{"compound": "rhombohedral INaO3", "space_group": "R3c, no. 161", "method": "DFT (r2SCAN)", "formation enthalpy [eV/atom]": -0.92, "observed": "INaO3 (Pnma): formation enthalpy = -481.8 kJ/mol (298.15 K, National Bureau of Standards evaluation of thermochemical measurements)"}
{"compound": "ZrTiNb4", "space_group": "P-3m1", "method": "DFT (r2SCAN)", "formation enthalpy [eV/atom]": 0.04}
{"compound": "monoclinic Li3O6SbZn2", "space_group": "C2/m, no. 12", "method": "hybrid DFT (HSE06)", "computed lowest direct bandgap [eV]": 4.70}
{"compound": "trigonal HgP2Pb2", "space_group": "P-3m1, no. 164", "method": "hybrid DFT (HSE06)", "computed lowest direct bandgap [eV]": 1.39}
{"compound": "rhombohedral GeIr3La2", "space_group": "R-3m, no. 166", "method": "DFT-PBE", "crystal density [g/cc]": 13.22, "energy relative to competing phases [meV/atom]": 45, "atomization energy per atom [eV/atom]": 6.42, "Fermi-level density of states [per eV per atom]": 0.64}
{"compound": "orthorhombic I3OW", "space_group": "Immm, no. 71", "method": "DFT (r2SCAN)", "formation enthalpy [eV/atom]": -0.76}
{"compound": "delafossite AgLuO2", "space_group": "R-3m, no. 166", "method": "DD-RSH-CAM with spin-orbit coupling", "computed DD-RSH-CAM direct–fundamental gap difference Eg,dir − Eg [eV]": 1.02}
{"compound": "tetragonal Ba2NbO5STi", "space_group": "P4mm, no. 99", "method": "DFT (r2SCAN)", "magnetic moment per atom [μB/atom]": 0.00}
{"compound": "hexagonal PRhSr", "space_group": "P6_3/mmc, no. 194", "method": "DFT (r2SCAN)", "computed E_gap [eV]": 0.00}
{"compound": "trigonal KLaTe2", "space_group": "P-3m1, no. 164", "method": "r²SCAN+rVV10", "computed E_gap [eV]": 1.95}
{"compound": "tetragonal BLiTe2", "space_group": "I-42d, no. 122", "method": "r²SCAN with spin-orbit coupling", "r²SCAN conduction-band-edge Rashba constant [eV Å]": 0.01, "r2SCAN VBM valley splitting [meV]": 0.000}
{"compound": "tetragonal La2O4TeTh", "space_group": "P4/mmm, no. 123", "system": "temperature: 300", "method": "Boltzmann equation in PET-MAD (on a structure that the potential relaxed and DFT didn't)", "mean lattice thermal conductivity κL at room temperature (BTE, machine learning potential) [W/m-K]": 6.80, "lattice thermal conductivity (LTC) along the highest-LTC direction, MLFF-based BTE, 300 K [W/m-K]": 8.90, "phonon thermal conductivity κph in the direction where it is lowest, from the Boltzmann equation with an ML potential at room temperature [W/m-K]": 2.80, "MLIP-based Boltzmann-transport lattice thermal conductivity anisotropy (highest/lowest direction) at room temperature": 3.21, "direction-averaged LTC in the isotopically pure limit at room temperature (MLP-based phonon BTE) [W/m-K]": 6.90, "avg. phonon linewidth/frequency (300 K, BTE, ML potential) [%]": 1.9}
{"compound": "tetragonal AsCuHfSi", "space_group": "P4/nmm, no. 129", "method": "DFT (r2SCAN)", "energy relative to competing phases [meV/atom]": 12, "Fermi-level density of states [per eV per atom]": 0.15}
{"compound": "TlLuS2", "space_group": "R-3m", "method": "r²SCAN+rVV10", "min ω_opt(Γ) [cm^-1]": 44, "frequency of the highest optical mode at the Γ point (LO–TO splitting included) [cm^-1]": 295, "mean polar phonon frequency [cm^-1]": 82}
{"compound": "cubic BiO6Y3", "space_group": "Ia-3, no. 206", "method": "DFT (r2SCAN)", "electronic dielectric constant": 4.36, "min ω_opt(Γ) [cm^-1]": 51, "frequency of the highest optical mode at the Γ point (LO–TO splitting included) [cm^-1]": 594, "mean polar phonon frequency [cm^-1]": 147}
{"compound": "monoclinic Al2Ba3Te6", "space_group": "C2/c, no. 15", "method": "r²SCAN+rVV10", "computed Kane energy EP of the lowest direct interband transition [eV]": 0.00}
{"compound": "Sr2IrSiC6", "space_group": "P-6m2", "method": "DFT (r2SCAN)", "energy width of the hyperbolic regime [eV]": 0.79, "chroma C*": 17, "lightness index L*": 77, "a* (redness/greenness)": 13, "b* color value (+ yellow, − blue)": 12, "minimum ħω_p over polarizations [eV]": 0.94}
{"compound": "HgInAlS4", "space_group": "I-4", "method": "DFT (r2SCAN)", "electron density-of-states effective mass [m₀]": 0.23, "minimum directional electron effective mass [m₀]": 0.21, "heaviest principal electron mass [m₀]": 0.30, "energy separation to the next conduction band at the CBM [eV]": 2.35, "m*_DOS,h [m₀]": 5.55, "effective hole mass mh* along the direction of smallest mass [m₀]": 1.42}
{"compound": "tetragonal LaNaOS", "space_group": "P4/nmm, no. 129", "method": "DFT (r2SCAN)", "electronic dielectric constant": 4.52}
{"compound": "Rh3In2Se2", "space_group": "R-3m", "method": "DFT (r2SCAN)", "magnetic moment per atom [μB/atom]": 0.00}
{"compound": "tetragonal GeO2", "space_group": "I4_1/amd, no. 141", "method": "DFT (r2SCAN)", "V/N [Å3/atom]": 10.3, "observed": "GeO2 (P42/mnm): volume = 9.20 Å³/atom (diffraction)"}
{"compound": "rhombohedral ClLuO", "space_group": "R-3m, no. 166", "method": "optB86b-vdW", "formation enthalpy [eV/atom]": -3.26, "observed": "formation enthalpy = -976.9 kJ/mol (powder, average of published experimental values)"}
{"compound": "tetragonal Bi2CuLa", "space_group": "I4/mmm, no. 139", "method": "r²SCAN+rVV10", "formation enthalpy [eV/atom]": -0.64}
{"compound": "tetragonal O6ScSr2Ta", "space_group": "I4/m, no. 87", "method": "a calculation of effective masses (r²SCAN on HSE06's structure, without spin-orbit coupling)", "effective hole mass mh* along the direction of smallest mass [m₀]": 1.42, "maximum eigenvalue of the hole effective-mass tensor [m₀]": 3.24, "energy separation between the highest and second-highest valence bands at the VBM k-point [eV]": 0.42, "smallest splitting between the lowest and next conduction bands near the conduction band minimum [eV]": 0.00, "minimum splitting between the top two valence bands near the VBM [eV]": 0.00}
{"compound": "tetragonal BePd2", "space_group": "I4/mmm, no. 139", "method": "DFT (r2SCAN)", "electrical resistivity of a square nanowire 8 nm wide at room temperature (r2SCAN) [uOhm cm]": 10.8}
{"compound": "NiSi4", "space_group": "P3m1", "method": "DFT (r2SCAN)", "highest zone-centre vibrational wavenumber excluding the longitudinal-optical (LO) shift [cm^-1]": 506, "wavenumber of the softest optical phonon [cm^-1]": 30, "root-mean-square vibrational frequency [cm^-1]": 303}
{"compound": "cubic AsMg3Rh4", "space_group": "Im-3m, no. 229", "method": "DFT (r2SCAN)", "mean linear thermal expansion coefficient at room temperature within the full quasi-harmonic approximation (r2SCAN) [ppm/°C]": 14.6, "proportion of the expansion from positive-γ modes canceled by negative-γ modes at room temperature in r²SCAN [%]": 0.0}
{"compound": "Pd2ZnH2", "space_group": "I4/mmm", "method": "DFT (r2SCAN)", "formation enthalpy [eV/atom]": -0.14}
{"compound": "cubic BiSb", "space_group": "Fm-3m, no. 225", "method": "r²SCAN+rVV10, for the best-conducting or the mean polarisation", "ħω_p of the lowest plasmon (most conductive polarisation or polarisation average) [eV]": 5.21}
{"compound": "LaMgSiB3", "space_group": "P4/mmm", "method": "DFT (r2SCAN)", "crystal density [g/cc]": 4.18, "energy relative to competing phases [meV/atom]": 18, "atomization energy per atom [eV/atom]": 5.38, "Fermi-level density of states [per eV per atom]": 0.18}
{"compound": "cubic AlNSr3", "space_group": "Pm-3m, no. 221", "method": "DFT (r2SCAN)", "V/N [Å3/atom]": 29.1}
{"compound": "rhombohedral MoNb3Zr2", "space_group": "R-3m, no. 166", "method": "DFT (r2SCAN)", "formation enthalpy [eV/atom]": -0.02}